{"compound": "C54 titanium digermanide", "space_group": "Fddd, #70", "system": "(001) face, film 6.5 angstroms in thickness", "method": "r2SCAN meta-GGA", "work function [eV]": 4.1}
{"compound": "monoclinic iridium ditelluride (IrTe2)", "space_group": "C2/m, #12", "system": "(010) face, film 6.0 angstroms in thickness", "method": "RPBE", "work function [eV]": 4.8, "experiment": "IrTe2 (P-3m1): work function 5.3 eV (single crystal, (001) face, 298 K, photoemission secondary-electron edge)"}
{"compound": "VNi2", "system": "(001)-oriented film, ca. 8 Å thick", "method": "DFT (PBEsol)", "work function [eV]": 5.0}
{"compound": "trigonal CoNiAs2", "space_group": "P-3m1, #164", "system": "(11-20) face, film 7.2 angstroms in thickness", "method": "r2SCAN meta-GGA", "work function [eV]": 5.1}
{"compound": "MnP-type nickel germanide", "system": "(100) face, film 13.5 angstroms in thickness", "method": "DFT-LDA", "work function [eV]": 4.9}
{"compound": "CrSi2-type HfSn2", "system": "(0001) face, film 5.1 angstroms in thickness", "method": "r2SCAN meta-GGA", "work function [eV]": 3.9}
{"compound": "orthorhombic CrTiZrN3", "space_group": "Imm2, #44", "system": "(010) face, film 4.4 angstroms in thickness", "method": "r2SCAN meta-GGA", "work function [eV]": 3.1}
{"compound": "tantalum digermanide (TaGe2)", "system": "(0001)-oriented film, ≈9 Å thick, Ta → V substitution at the outermost Ta sites", "method": "DFT (PBEsol)", "work function [eV]": 4.5}
{"compound": "monoclinic TiIrSi2", "space_group": "P2_1/m, #11", "system": "(001) face, film 6.0 angstroms in thickness", "method": "WC", "work function [eV]": 4.9}
{"compound": "monoclinic Al2Cu", "space_group": "C2/m, #12", "system": "(001) face, film 9.0 angstroms in thickness", "method": "DFT (PBEsol)", "work function [eV]": 4.4}
{"compound": "orthorhombic iron tetraboride", "system": "(010) face, film 10.5 angstroms in thickness", "method": "DFT (PBE)", "remark": "doubtful", "work function [eV]": 5.8}
{"compound": "monoclinic Ti5C2N3", "space_group": "C2/m, #12", "system": "(100) face, film 6.7 angstroms in thickness", "method": "DFT (PBEsol)", "work function [eV]": 3.3}